DFT results

formula, symmetry, system, theory, result, experimental value
KLaGeO₄, P4/nmm, -, DFT-PBEsol, ΔEf -2.42 eV per atom, -
W₂MoS₆, P3m1, -, rVV10, volume per atom 18.5 Å³/atom, -
Ba2ZrTiO6, P4/mmm, -, DFT (LDA), me* 0.69 m0, -
La₄Zr₃O₁₂, R3̄, -1.6% biaxial strain in the (10-10) plane, PET-MAD-S 1.6 (machine-learned potential), volume per atom 13.5 Å³/atom, -
La₄InSnSi₄, P4/m, at 4.5 GPa, DFT-PBE, mean density of states in a window of roughly ±0.2 eV centred on EF 0.447 states/eV per atom, -
ordered Mg₀.₅Zn₀.₅Se, P6₃mc, -, PET-MAD-S 1.6 (machine-learned potential), frequency of the lowest Γ-point optical mode (negative values denote imaginary frequencies) 37.92 cm^-1, -
GaAl₂N₃, P3m1, +1.5% shear strain between [11-20] and [1-100], HSE06@PBE, calculated band-gap energy 4.27 eV, "GaAl2N3 (alloy, P63mc): band gap 4.87 eV (film, optical transmittance and reflectance)"
SnPbGe₂, P4̄m2, -1% biaxial strain in the (110) plane, DFT-PBEsol, volume per atom 29.6 Å³/atom, -
AgCrP₂Se₆, -, "two-dimensional (2D) nanosheet, +1.2% uniaxial strain in its plane, at right angles to a shortest lattice vector", DFT-PBEsol, EA 4.49 eV, -
Pt₃PdSi₄, Pm, -, DFT-PBE, volume per atom 15.3 Å³/atom, -
ZnPbPSb, Pmm2, -, PET-OMat-S (machine-learned potential), frequency of the lowest Γ-point optical mode (negative values denote imaginary frequencies) 45.38 cm^-1, -
Sr₂RuSnO₆, I4/m, +0.8% uniaxial strain along [001], SevenNet-0 (machine-learned potential), volume per atom 13.3 Å³/atom, -